Computed values

Calculations on trigonal TlNaS (P3m1) with GGA-PBEsol yield a B_0 of 18 GPa.

With GGA-PBEsol, we obtain for tetragonal perovskite RuSrO3 (I4/mcm) (under uniaxial strain of -2% in the [001] direction) a theoretical energy gap of 0.00 eV. In the lab, unstrained RuSrO3 (phase not stated) shows a band gap of 0 eV (metallic, no gap).

With DFT-LDA, we obtain for cubic PbSrBa (F-43m) a B_0 of 25 GPa.

With OFR2, we obtain for BaSrPdAg (Amm2) an E_form of -0.39 eV atom⁻¹.

With r²SCAN, we obtain for gahnite (Al2ZnO4) (under uniaxial strain of -0.75% in the [111] direction) a lattice parameter along the a axis of 8.068 Å, a ρ of 4.638 g/cm3, an avg. NN distance r_NN of 1.913 Å, a distance from zinc to the closest atom in its first coordination shell of 1.939 Å, a longest Zn bond length in the first coordination shell of 1.945 Å and a mean lateral strain ε_lat of 0.165 %. When unstrained Al2ZnO4 (Fd-3m) is measured, a = 8.085 Å (diffraction). When unstrained Al2ZnO4 (gahnite, Fd-3m) is measured, the density is 4.62 g/cm³ (298 K).

With r²SCAN, we obtain for MgCd2O3 (P-3m1) (+1.5% biaxial strain in the (0001) plane) a volume of 12.1 Å^3/atom.

Calculations on trigonal NbSi4C5 (P3m1) with PET-OMat-S (machine-learned potential) yield an elastic stiffness constant C44 of 59.87 GPa, a Poisson's ratio (Voigt–Reuss–Hill average) of 0.271, a polycrystalline P-wave velocity of 9.322 km/s, an isotropic aggregate V_S of 5.225 km/s and a Debye temperature from elastic wave velocities of 772.3 K.

With HSE, we obtain for tetragonal In2Zn2NiPdZr2 (P-4m2) a theoretical energy gap of 0.00 eV.

With GGA-PBEsol, we obtain for In2ScAsS3 (Cm) a G_VRH of 9.87 GPa, a VRH Young's modulus of 25.75 GPa, a maximum phonon frequency at Γ (simulation cell) of 400.8 cm-1, a Poisson's ratio (Voigt–Reuss–Hill average) of 0.304, a polycrystalline P-wave velocity of 3.047 km/s and an isotropic aggregate V_S of 1.617 km/s.

Calculations on monoclinic Cu3Ni2 (C2/m) with r²SCAN yield a ρ(300 K) of 3.6 micro-ohm cm.

With rVV10, we obtain for rhombohedral GaBiO3 (R-3) (remark: doubtful: it relaxed to a cell whose proportions differ from the given one's by over 8%) an E_form of -1.59 eV atom⁻¹.

With GGA-PBEsol, we obtain for tetragonal Al2PSb (P-4m2) (biaxial ε_∥ = -2%, (110) plane) an E_strain of 6.461 meV atom⁻¹ and a direction-averaged in-plane stress σ_ip (positive for tension) of -2.133 GPa.

With BEEF-vdW, we obtain for Fe2PdPt (I-4m2) a volume of 14.2 Å^3/atom.

Calculations on ZrGe (Pnma) with r²SCAN yield an average DOS within approximately ±0.4 eV of the Fermi level of 0.298 states/eV per atom and a maximum phonon frequency at Γ (simulation cell) of 255.1 cm-1.

With r²SCAN, we obtain for rhombohedral ThSrBr6 (R-3) (biaxial ε_∥ = +1%, (0001) plane) a lattice parameter along the a axis of 7.280 Å, a lattice parameter c of 20.11 Å, a ρ of 4.313 g/cm3, an avg. NN distance r_NN of 2.877 Å, a distance from thorium to the closest atom in its first coordination shell of 2.850 Å and a longest Th bond length in the first coordination shell of 2.850 Å.

With r2SCAN-L, we obtain for tetragonal Ag8Pt (I4/mmm) a volume of 17.4 Å^3/atom.